Simulation summary

DFT-r2SCAN run on Zn2SeS in P-4m2, 2 + 2 superlattice finished: lattice thermal conductivity across the c axis at 300 K = 17.21 W/(m K), lattice thermal conductivity along the c axis at 300 K = 14.45 W/(m K), mean lattice thermal conductivity at 300 K with a single isotope of each element = 17.06 W/(m K)
HSE12s run on Ca2IrH5 in I4mm finished: computed band gap = 1.55 eV
DFT-PBEsol run on InCu₆Cd in P6̄m2, no. 187 finished: lowest optical phonon at the zone centre (negative if imaginary) = 77.84 cm⁻¹, resistivity from phonons at 300 K (in the basal plane) = 6.098 μΩ cm, resistivity from phonons at 300 K (along c) = 4.022 μΩ cm, electron-phonon coupling constant λ = 0.266, electrons' mean free path at 300 K = 18.80 nm
DFT-HSE06 run on AlIn₄N₅ in I4̄m2, no. 119 finished: energy of formation = -0.18 eV/atom
DFT-PBEsol run on Na3LuBr6 in R3 finished: volume = 29.9 Å³/atom
DFT-r2SCAN run on Mn2CoGa in P4mm finished: density = 7.668 g/cm³, mean distance to the nearest neighbour = 2.524 Å, lattice constant a = 2.982 Å, lattice constant c = 5.810 Å, mean distance from the Ga site to its 14 nearest neighbours = 2.726 Å
TM run on IrMo₂Si₃ in P4/mmm, no. 123 finished: energy of formation = -0.38 eV/atom
PET-OMat-S (machine-learned potential) run on Pt₂Mo in Fd3̄m, no. 227 finished: volume = 16.3 Å³/atom; vs expt.: Pt2Mo (Immm): volume = 14.77 Å³/atom (diffraction)
optB86b-vdW run on InPbN in P4/nmm, no. 129 finished: density of states within about 0.2 eV of the Fermi level = 0.371 states/eV per atom
DFT-PBEsol run on BiNaK₂ in P6₃/mmc, no. 194, -3% (0001) biaxial strain finished: energy relative to the unstrained cell = 8.191 meV/atom, mean in-plane stress, positive in tension = -1.187 GPa
RS-DDH run on CsSbCl₆ (cesium hexachloroantimonate) in R3̄, no. 148, +1.2% (0001) biaxial strain finished: computed smallest direct gap = 4.912 eV
DFT-r2SCAN run on In₄BaGe₂Si in P4/mmm, no. 123 finished: energy of formation = -0.12 eV/atom